DFT results

We ran DFT-PBE on Zr3TaNi2 [Fmm2] and found that its ΔHf is -0.3 eV/atom.
When Tl3TaS4 [I-42d] is calculated with DFT (r2SCAN), the mean atomic volume is 30 Å³/atom. As measured, Tl3TaS4 (I-43m) has a volume of 28.20 Å³/atom (diffraction).
When Na3Si5B3O16 [P6_3] is calculated with DD-r2SCANH, the Eg^dir − Eg (DD-r2SCANH) is 0.08 eV.
When MgCuAgBe3 [R3m] is calculated with DFT (r2SCAN), the ΔHf is -0.1 eV/atom.